DFT results

CuCrS$_2$ (copper chromium disulfide) [P3m1] / r²SCAN+rVV10 / largest atomic moment: 2.78 μB / magnetisation: 0.00 T / lead of parallel spins over the best other order: -7.5 meV per magnetic atom [expt.: CuCrS2 (R3m): ordered moment 2.37 μB (for Cr, by neutron diffraction)]